DFT results

CuB4O7 (Cmcm) was studied in r²SCAN, where its volume equals 7 Å³/atom.
Ti2Ta5Ga3C4 (R-3m) was studied in r²SCAN, where its volume equals 14 Å³/atom.
tetragonal MnMoO4 (I41/a, #88) was studied in HSE, where its volume equals 12 Å³/atom. In the lab, MnMoO4 (C2/m) shows a volume of 14.23 Å³/atom (diffraction).
Within r²SCAN+U, tetragonal Sr4Fe3ZrO12 (P4/mbm, #127) is found to have a volume of 12 Å³/atom.
Within PBE+U, Li2MnFeO4 (C2/c) is found to have a volume of 10 Å³/atom.
Within r²SCAN+rVV10, monoclinic NaAgFe2Se4 (Cm, #8) is found to have a volume of 25 Å³/atom.
Within GGA-PBE, tetragonal EuNi2Sb2 (I4/mmm, #139) is found to have a volume of 21 Å³/atom.
triclinic Na4NiO4 (P-1, #2) was studied in r²SCAN, where its volume equals 13 Å³/atom.